{"compound": "FeCo3Te8", "space_group": "R-3", "method": "DFT-PBE", "average volume per atom [Å^3/atom]": 20.8}
{"compound": "Ge2SSe3", "space_group": "#5", "method": "DFT (r2SCAN)", "average volume per atom [Å^3/atom]": 27.1}
{"compound": "MoPt2-type VNi2", "method": "DFT (LDA)", "average volume per atom [Å^3/atom]": 10.6, "experimental value": "volume 11.57 Å³/atom (diffraction)"}
{"compound": "Sn5Si11", "space_group": "Pm", "method": "PET-MAD-S 1.6 (machine-learned potential)", "average volume per atom [Å^3/atom]": 24.3}
{"compound": "SrBaHf2O6", "space_group": "#123", "system": "+0.8% (110) biaxial strain", "method": "DFT-PBE", "average volume per atom [Å^3/atom]": 14.7}
{"compound": "IrPt3Ge2Si2", "space_group": "#6", "method": "DFT-PBE", "average volume per atom [Å^3/atom]": 15.9}
{"compound": "Mo2Se3Te", "space_group": "#156", "method": "PBE+rVV10L", "average volume per atom [Å^3/atom]": 21.9}
{"compound": "TaSi2C3", "space_group": "#156", "system": "-0.5% (11-20) biaxial strain", "method": "MACE-MPA-0 (machine-learned potential)", "average volume per atom [Å^3/atom]": 11.8}
{"compound": "In2S3", "space_group": "I41/amd", "method": "DFT (LDA)", "average volume per atom [Å^3/atom]": 23.1, "experimental value": "volume 23.49 Å³/atom (293 K, diffraction)"}
{"compound": "TiTaCo6", "space_group": "#123", "method": "EAM (force field)", "average volume per atom [Å^3/atom]": 12.5}
{"compound": "AgGaSeTe", "space_group": "#156", "system": "-0.8% [0001] uniaxial strain", "method": "DFT-PBEsol", "average volume per atom [Å^3/atom]": 21.9}
{"compound": "RuIr2", "space_group": "Amm2", "method": "PET-OMat-S (machine-learned potential)", "average volume per atom [Å^3/atom]": 14.3}
{"compound": "W2SeS6O3", "space_group": "#65", "method": "DFT-PBEsol", "average volume per atom [Å^3/atom]": 21.2}
{"compound": "MnFePd3Ni3", "space_group": "Pmm2", "system": "+1.6% uniaxial strain along [001]", "method": "PET-OMat-S (machine-learned potential)", "average volume per atom [Å^3/atom]": 13.1}
{"compound": "SnGeSiS6", "space_group": "Cc", "method": "PET-OMat-S (machine-learned potential)", "average volume per atom [Å^3/atom]": 25.8}
{"compound": "CsO", "space_group": "#216", "system": "external pressure of 1 GPa", "method": "AM05", "average volume per atom [Å^3/atom]": 32.1, "experimental value": "CsO (Immm) at ambient pressure: volume 26.11 Å³/atom (diffraction)"}
{"compound": "WVSb2", "space_group": "#187", "method": "DFT-PBE", "average volume per atom [Å^3/atom]": 19.5}
{"compound": "LiMnSb2", "space_group": "#129", "method": "PET-OMat-S (machine-learned potential)", "average volume per atom [Å^3/atom]": 21.3}
{"compound": "Pb2CaI6", "space_group": "#156", "system": "-0.75% (0001) biaxial strain", "method": "DFT (LDA)", "average volume per atom [Å^3/atom]": 38.4}
{"compound": "Au10CdSn", "space_group": "C2", "system": "-1.5% biaxial strain in the (001) plane", "method": "SevenNet-l3i5 (machine-learned potential)", "average volume per atom [Å^3/atom]": 18.7}
{"compound": "NbMo", "space_group": "#221", "method": "revTPSS", "average volume per atom [Å^3/atom]": 16.5}
{"compound": "Ga3AlP4", "space_group": "#156", "system": "+1% [0001] uniaxial strain", "method": "DFT-PBEsol", "average volume per atom [Å^3/atom]": 20.3}
{"compound": "MnGa2SnO6", "space_group": "#187", "method": "PET-OMat-S (machine-learned potential)", "average volume per atom [Å^3/atom]": 12.0}
{"compound": "FePt3Co2", "space_group": "#47", "method": "EAM (force field)", "average volume per atom [Å^3/atom]": 12.9}